At the HSE06+D3 level, Cs₂HgSe₂ (No. 55) shows a lattice parameter a of 8.132 Å, a lattice parameter b of 10.203 Å and a cell length c of 4.667 Å. Experiment gives it a = 8.185, b = 10.33, c = 4.711 Å (single crystal, 100 K, single-crystal X-ray diffraction, on the paper's own axes).

According to HSE06+D3, PbCl2-type ThS₂ (No. 62) has a lattice parameter a of 7.170 Å, a lattice parameter b of 4.213 Å and a cell length c of 8.520 Å. Experimentally, ThS2 (Pnma) has a = 7.267, b = 4.273, c = 8.615 Å (diffraction, on the paper's own axes).

According to B3LYP, Ni2TiIn (Fm-3m) has a lattice parameter a of 6.141 Å. In experiments on Ni2TiIn (Fm-3m), a = 6.099 Å (Cu2MnAl type).

According to HSEsol, NdPO4 (P21/c) has a lattice parameter a of 6.356 Å, a lattice parameter b of 6.927 Å, a cell length c of 8.074 Å and a β of 126.10 degrees. As measured, NdPO4 (P21/c) has b = 6.956 Å (powder X-ray diffraction, on the paper's own axes).

According to PBEsol, chalcopyrite CdSnAs₂ has a lattice parameter a of 6.107 Å and a cell length c of 11.996 Å. Experimentally, it has a = 6.099, c = 11.926 Å (chalcopyrite, powder XRD).

According to vdW-DF-cx, chalcopyrite CuGaS₂ (No. 122) has a lattice parameter a of 5.310 Å and a cell length c of 10.521 Å. Experiment gives it a = 5.36, c = 10.49 Å (tetragonal).

According to vdW-DF2, cubic Laves phase NdIr₂ has a lattice parameter a of 7.910 Å. Experimentally, it has a = 7.605 Å (diffraction).

According to BLYP, lacunar spinel GaV₄Se₈ (No. 216) has a lattice parameter a of 10.496 Å. As measured, GaV4Se8 (F-43m) has a = 10.141 Å (cubic lacunar spinel, powder, 300 K, x-ray diffraction).

At the HSEsol level, AlB2-type MnB2 (P6/mmm) shows a lattice parameter a of 3.012 Å and a cell length c of 3.066 Å. When it is measured, a = 3.009, c = 3.037 Å (hexagonal).

According to MS2, alpha-Na₃SbS₄ has a lattice parameter a of 7.122 Å and a cell length c of 7.269 Å. In experiments on Na3SbS4 (P-421c), a = 7.167, c = 7.299 Å (298 K, powder XRD).

At the HSEsol level, YAB (YAl₃(BO₃)₄) shows a lattice parameter a of 9.231 Å and a cell length c of 7.163 Å. Measurements on it find a = 9.295 Å.

At the r2SCAN+rVV10 level, YbB₆ (No. 221) shows a lattice parameter a of 4.104 Å. Experimentally, it has a = 4.147 Å (cubic, CsCl type).

According to AM05, AuTeI (No. 14) (remark: it relaxed far from the starting structure) has a lattice parameter a of 11.647 Å, a lattice parameter b of 7.775 Å, a cell length c of 7.299 Å and a β of 92.51 degrees. Experimentally, it has a = 7.313, b = 7.624, c = 7.255 Å (crystal structure determination, on the paper's own axes).

According to r2SCANh, Cr₂(SO₄)₃ (No. 148) has a lattice parameter a of 8.131 Å and a cell length c of 22.014 Å. Experimentally, it has a = 8.132, c = 21.943 Å (hexagonal).

At the HSE06+D3 level, SmAlO₃ perovskite shows a lattice parameter a of 5.236 Å, a lattice parameter b of 7.391 Å and a cell length c of 5.235 Å. Measurements on it find a = 5.29, b = 7.474, c = 5.291 Å (diffraction, on the paper's own axes).

According to revTPSS, NaCl-type UN has a lattice parameter a of 4.832 Å. In experiments on UN (Fm-3m), a = 4.88 Å (face-centred cubic).